Calculated properties

BN (boron nitride) in P-6m2 was studied in RPBE//rev-vdW-DF2 (remark: not checked against measurements), where its formation energy from the elements (from α-boron and N₂ gas) equals -1.11 eV/atom. Within RPBE//rev-vdW-DF2, MoOBr4 in P-1 (remark: not checked against measurements; has imaginary modes) is found to have a formation energy from the elements (from solid Mo and O₂ gas and Br₂ gas) of -0.76 eV/atom. Within optB88-vdW//rev-vdW-DF2, Nb5P3 in Pnma (remark: not checked against measurements) is found to have a formation energy from the elements (from solid Nb and black phosphorus) of -0.87 eV/atom. Within RPBE//rev-vdW-DF2, orthorhombic molybdenum hexafluoride (remark: not checked against measurements; has imaginary modes) is found to have a formation energy from the elements of -2.45 eV/atom. V6O13 (hexavanadium tridecaoxide) in C2/m was studied in optB88-vdW//rev-vdW-DF2 (remark: not checked against measurements; open d shells are described poorly without a U), where its formation energy from the elements equals -2.58 eV/atom. When it is measured, the formation enthalpy is -1062 kcal/mol (298 K). Within RPBE on rescaled r2SCAN geometries, RhAl in Pm-3m is found to have a formation energy from the elements of -1.07 eV/atom. When it is measured, the formation enthalpy is -212.7 kJ/mol (powder, direct synthesis calorimetry). CoSi2 in Fm-3m was studied in RPBE on r2SCAN geometries, where its formation energy from the elements equals -0.41 eV/atom. Experiment gives it a formation enthalpy of -102.93 kJ/mol. Within optB88-vdW//rev-vdW-DF2, L12 scandium trialuminide is found to have a formation energy from the elements of -0.49 eV/atom. When Al3Sc (Pm-3m) is measured, the formation enthalpy is -174 kJ/mol (L12 ordered cubic, 300 K). fluorite-type scandium dihydride was studied in RPBE//rev-vdW-DF2 (remark: not checked against measurements), where its formation energy from the elements equals -0.58 eV/atom. In experiments on it, the formation enthalpy is -0.694 eV/atom (from dissociation pressures). Within RPBE//rev-vdW-DF2, gamma-Zn11Ni2 (remark: not checked against measurements) is found to have a formation energy from the elements of -0.14 eV/atom. Within r2SCAN+rVV10//rev-vdW-DF2, NbI5 in P-1 (remark: not checked against measurements; has imaginary modes) is found to have a formation energy from the elements (from solid Nb and I₂ gas) of -0.86 eV/atom. IrF4 (iridium tetrafluoride) in Fdd2 was studied in RPBE//rev-vdW-DF2 (remark: not checked against measurements; open d shells are described poorly without a U), where its formation energy from the elements equals -1.27 eV/atom. B6C in Cmcm was studied in RPBE//rev-vdW-DF2 (remark: not checked against measurements), where its formation energy from the elements equals -0.03 eV/atom. Ni3Al in Pm-3m was studied in PBEsol on rescaled r2SCAN geometries (remark: run without spin, though r2SCAN would give the crystal moments), where its formation energy from the elements equals -0.45 eV/atom. As measured, it has a formation enthalpy of -37.6 kcal/mol (Cu3Au type). Within RPA@PBEsol//rev-vdW-DF2, B2 nickel monoaluminide in Pm-3m (remark: not checked against measurements; counts from a ferromagnet, for which the RPA is doubtful) is found to have a formation energy from the elements of -0.61 eV/atom. When NiAl (Pm-3m) is measured, the formation enthalpy is -117 kJ/mol. D023 zirconium trialuminide was studied in rev-vdW-DF2, where its formation energy from the elements equals -0.50 eV/atom. Experimentally, it has a formation enthalpy of -196 kJ/mol (Knudsen effusion). Within optB88-vdW//rev-vdW-DF2, V6Si5 in Ibam is found to have a formation energy from the elements of -0.44 eV/atom. When it is measured, the formation enthalpy is -0.525 eV per atom (give or take 0.021). Within optB88-vdW//rev-vdW-DF2, Ti5P3 in Pnma (remark: not checked against measurements) is found to have a formation energy from the elements (from solid Ti and black phosphorus) of -1.14 eV/atom. α-aluminum trifluoride was studied in rev-vdW-DF2 (remark: not checked against measurements), where its formation energy from the elements equals -3.67 eV/atom. As measured, it has a formation enthalpy of -1510.4 kJ/mol (single crystal, 298.15 K, fluorine combustion calorimetry). alpha-titanium tribromide was studied in optB88-vdW//rev-vdW-DF2 (remark: not checked against measurements; has imaginary modes; open d shells are described poorly without a U), where its formation energy from the elements (from solid Ti and Br₂ gas) equals -1.56 eV/atom. Within optB88-vdW//rev-vdW-DF2, rhodium sesquioxide(II) (remark: not checked against measurements) is found to have a formation energy from the elements of -0.91 eV/atom. When Rh2O3 (phase not stated) is measured, the formation enthalpy is -91.5 kcal/mol (298 K). hexagonal niobium disilicide was studied in r2SCAN+rVV10//rev-vdW-DF2 in VASP, where its formation energy from the elements equals -0.56 eV/atom. In experiments on it, the formation enthalpy is -134.2 kJ/mol. Al13Ru4 in C2/m was studied in r2SCAN+rVV10//rev-vdW-DF2, where its formation energy from the elements equals -0.56 eV/atom. NiH in Fm-3m was studied in r2SCAN+rVV10//rev-vdW-DF2 (remark: not checked against measurements), where its formation energy from the elements equals -0.03 eV/atom. Experiment gives it a formation enthalpy of -4.4 kJ/mol.